[PBEsol+SOC] monoclinic ordered InTe₀.₂₅Se₀.₂₅S₀.₅ [#6] (remark: doubtful: it includes the strain energy of another functional's geometry): formation energy = -0.42 eV/atom
[PET-MAD-S 1.6 (machine-learned potential)] rhombohedral YGa₄N₅ [#166]: formation energy = -0.47 eV/atom
[r²SCAN] tetragonal Ge₂Si [#139]: formation energy = 0.62 eV/atom
[PET-OMat-S (machine-learned potential)] CdBeSeTe [P3m1]: formation energy = -0.50 eV/atom
[PBE+U] orthorhombic TlCrVO₄ [#59]: formation energy = -2.11 eV/atom
[GGA-PBE] cubic iron platinum [#221] (remark: not the ground state): formation energy = -0.06 eV/atom [lab value: FePt (P4/mmm): formation enthalpy = -45.9 kJ/mol (give or take 0.02)]
[LDA] trigonal ordered InAs₀.₅Sb₀.₅ [#156] (remark: doubtful: it includes the strain energy of another functional's geometry): formation energy = -0.08 eV/atom
[PET-MAD-S 1.6 (machine-learned potential)] rhombohedral ordered Sn₀.₃₇₅Si₀.₆₂₅ [#160]: formation energy = 0.15 eV/atom
[SevenNet-l3i5 (machine-learned potential)] cubic K₂AgTiF₆ [#225]: formation energy = -2.74 eV/atom
[AM05] W2MoS9 [P-3m1]: formation energy = -0.02 eV/atom
[PBE+U] triclinic CsBe₃FeF₉ [#1]: formation energy = -3.33 eV/atom
[GGA-PBE] monoclinic ordered Mg₀.₅Hg₀.₅Se₀.₇₅Te₀.₂₅ [#8]: formation energy = -0.65 eV/atom
[PET-OMat-S (machine-learned potential)] tetragonal Zn₄SnSe₅ [#139]: formation energy = -0.37 eV/atom
[PBE+D3(BJ)] monoclinic TaPtSe₄ [#15]: formation energy = -0.49 eV/atom
[r2SCAN+rVV10] trigonal PbCdSeTe [#156]: formation energy = -0.44 eV/atom
[SevenNet-l3i5 (machine-learned potential)] orthorhombic Pb₃HfZr₂O₉ [#65]: formation energy = -2.44 eV/atom
[GGA-PBEsol] HfSiO4 [Pmc21] (remark: doubtful: it includes the strain energy of another functional's geometry): formation energy = -3.01 eV/atom [lab value: HfSiO4 (hafnon (zircon structure), I41/amd): formation enthalpy = -2050.6 kJ/mol, or -3.5422 eV/atom (298 K, drop solution calorimetry)]
[GGA-PBE] orthorhombic Sc₂ZrAs₂Se₂ [#47] (remark: doubtful: it includes the strain energy of another functional's geometry): formation energy = -1.22 eV/atom
[GGA-PBEsol] rhombohedral Ge₃C [#160] (remark: doubtful: it includes the strain energy of another functional's geometry): formation energy = 0.55 eV/atom
[LDA] orthorhombic CsAsI₄ [#65] (remark: doubtful: it includes the strain energy of another functional's geometry): formation energy = -0.85 eV/atom
[GGA-PBEsol] rhombohedral Hf₂Nb₂VC₅ [#160]: formation energy = -0.74 eV/atom
[RPBE] Be5Zn [P6/mmm]: formation energy = 0.13 eV/atom
[LDA] rhombohedral ordered Cs₀.₅K₀.₅H [#166] (remark: doubtful: it includes the strain energy of another functional's geometry): formation energy = -0.29 eV/atom
[PET-MAD-S 1.6 (machine-learned potential)] monoclinic Ga₆SbPS₄ [#12]: formation energy = -0.35 eV/atom
[MACE-MPA-0 (machine-learned potential)] RuFe2Pt [P4/mmm] (remark: not the ground state): formation energy = 0.06 eV/atom
[LDA] antiperovskite Ni₃ZnC: formation energy = -0.10 eV/atom
[SCAN] titanium dioxide-II [#60] (remark: doubtful: it includes the strain energy of another functional's geometry): formation energy = -3.42 eV/atom [lab value: TiO2 (rutile, P42/mnm): formation enthalpy = -945 kJ/mol (298 K)]
[GGA-PBE] rhombohedral LiF₂H [#166]: formation energy = -2.33 eV/atom [lab value: formation enthalpy = -945.3 kJ/mol (298 K)]
[PET-OMat-S+D3(BJ) (machine-learned potential)] monoclinic In₃P₂As [#9]: formation energy = -0.18 eV/atom
[LDA] monoclinic ordered MoSe₀.₇₅Te₁.₂₅ [#6] (remark: doubtful: it includes the strain energy of another functional's geometry): formation energy = -0.32 eV/atom
[GGA-PBE] Pr2Mn15Ga2 [R-3m]: formation energy = 0.05 eV/atom
[LAK] trigonal AgCuSn₂ [#164] (remark: doubtful: it includes the strain energy of another functional's geometry): formation energy = 0.23 eV/atom